Simulation summary

Measurements on TiC (Fm-3m) find a volume of 10.13 Å³/atom (diffraction). When rock-salt TiC [Fm-3m] is calculated with GFN1-xTB (tight binding), the mean atomic volume is 9.8 Å3/atom.